When Li4Ga4Al2SnGe in Cm is calculated with PET-OMat-S (machine-learned potential), the mean atomic volume is 18.8 A^3/atom. When LiNbO3 (R3c) is measured, the volume is 10.61 Å³/atom (293 K, diffraction). When rhombohedral LiNbO3 in R3c is calculated with DFT-PBEsol, the mean atomic volume is 10.6 A^3/atom.